Computed values

At the GW (G₀W₀@r²SCAN) level, AgGa3As2Se2 (P-4m2) shows a calculated band gap E_g of 1.1 eV.
According to r2SCAN, Pu2N2Se (P-3m1) has a calculated band gap E_g of 0.3 eV.
At the GW (G₀W₀@HSE06) level, YCuZnP2 (P3m1) shows a calculated band gap E_g of 0.7 eV.
According to GW (G₀W₀@r²SCAN), half-Heusler NbFeSb has a calculated band gap E_g of 0.7 eV. Measurements on it find a band gap of 0.51 eV (at an unstated temperature, from high-temperature transport measurements).